Calculated properties

Within r²SCAN+rVV10, monoclinic C2H6Zn (P21/c, monoclinic) (under 8 GPa pressure) is found to have a volume per atom of 7 A^3/atom.
KAuCl4 (P21/c) (+1.6% uniaxial strain along [010]) was studied in PBEsol, where its volume per atom equals 28 A^3/atom. In the lab, unstrained KAuCl4 (P21/c) shows a volume of 27.61 Å³/atom (diffraction).